Compound	Space group	Method	Volume [Å^3/atom]	lab value
Hf-Mn-Ru compound Hf5MnRu4	P4/mmm, No. 123	DFT-r2SCAN	16.6	-
TiCr	P63/mmc	DFT-r2SCAN	15.1	-
Ba2CrO4 (barium chromium oxide)	Pnma, No. 62	r2SCAN+U	16.9	Ba2CrO4 (Pna21): volume = 16.76 Å³/atom (diffraction)
Zr6CuSe2 (zirconium copper selenide)	P-62m, No. 189	DFT-r2SCAN	19.7	-
Ca-Ru-Sn compound CaRu4Sn6	I-42m, No. 121	DFT-r2SCAN	21.2	-
Sr3ScAs3 (strontium scandium arsenide)	Cmce, No. 64	r2SCAN+rVV10	30.3	-
Br4Cl2Cs2Pd	I4/mmm, No. 139	r2SCAN+rVV10	31.5	-
Gd2Ge2O7 (gadolinium digermanate)	P41212, No. 92	DFT-r2SCAN	13.5	Gd2Ge2O7 (P1): volume = 13.02 Å³/atom (diffraction)
La3RuSb (lanthanum ruthenium antimonide)	Pnma, No. 62	r2SCAN+rVV10	29.9	-
Mg2Rh5ZnB2 (magnesium rhodium zinc boride)	P4/mbm, No. 127	DFT-r2SCAN	12.7	-
Zr-Nb-Al compound Zr3NbAl12	P4mm, No. 99	DFT-r2SCAN	16.8	-
Ca-Y-Ir compound CaY2Ir2	P4/mbm, No. 127	DFT-r2SCAN	22.8	-
FePt8Cu2	C2/m	DFT-r2SCAN	14.5	-
SiC6N4H8F6	Cmmm, No. 65	r2SCAN+rVV10	9.0	volume = 9.47 Å³/atom (293 K, diffraction)
AgRhMo2O8	P-3m1	DFT-r2SCAN	14.9	-
Ba-Ga-Bi compound Ba2GaBi4	I4/mmm, No. 139	r2SCAN+rVV10	35.4	-
Mg-Ni-Zn compound Mg5NiZn4	P4/mmm, No. 123	DFT-r2SCAN	16.5	-
Sr2PtCu3Sb4	P-4m2	DFT-r2SCAN	22.7	-
AlCl4Hg2Sb	Pbcn, No. 60	r2SCAN+rVV10	28.9	volume = 28.80 Å³/atom (293 K, diffraction)
NaPtPaS3	Cmcm	DFT-r2SCAN	21.6	-
PmNpO4 (promethium neptunium oxide)	P4/mbm, No. 127	DFT-r2SCAN	13.5	-
Rb2K3AgBr6 (rubidium potassium silver bromide)	C2/m, No. 12	r2SCAN+rVV10	34.5	-
C14H10F4N2O4	P-1	r2SCAN+rVV10	9.4	-
Ba-Ca-Ni compound Ba3CaNi	Pm-3m, No. 221	DFT-r2SCAN	47.8	-